crystal	symmetry	system	functional	remark	E_vac − E_VBM [eV]	experimental value
Mg3Cd2O5	Immm	(010) surface, 8.9 Å film	r²SCAN+D3(BJ)-ATM	-	5.21	-
InScO3	P63/mmc	(10-10) surface, 12.0 Å film	LDA	-	5.80	-
rhombohedral ZnSiSb2	R3m	(11-20)-oriented surface, d_slab = 4.3 Å	PBEsol	-	4.97	-
ZnCdO2	P4/mmm	(110) surface, 6.9 Å film	r2SCAN	-	4.71	-
trigonal Ge2SiC	P3m1	(11-20)-oriented surface, d_slab = 7.2 Å	PBE+D3(BJ)	-	4.70	-
3R-molybdenum disulphide	-	ultrathin sheet, N = 4 layers	rev-vdW-DF2	doubtful	5.27	MoS2 (2H monolayer, P63/mmc): ionisation energy = 6.02 eV (monolayer, UPS)
monoclinic NaK4Cl5	C2/m	(100)-oriented surface, d_slab = 19.1 Å	PBE+D3(BJ)	-	4.79	-
monoclinic GST (Ge2Sb2Te5)	Cm	(010)-oriented surface, d_slab = 6.0 Å	PBE	-	4.38	-
monoclinic hafnia	-	(001)-oriented surface, d_slab = 13.2 Å	PBEsol	-	7.12	-
tetragonal NbTaMgO6	P-421m	(100)-oriented surface, d_slab = 7.1 Å	vdW-DF-cx	-	7.78	-
orthorhombic rubidium trisulfide (Rb2S3)	Cmc21	(100)-oriented surface, d_slab = 3.7 Å	PBEsol	-	4.55	-
tetragonal TaRhO4	I41md	(110)-oriented surface, d_slab = 7.1 Å	BLYP	-	6.41	-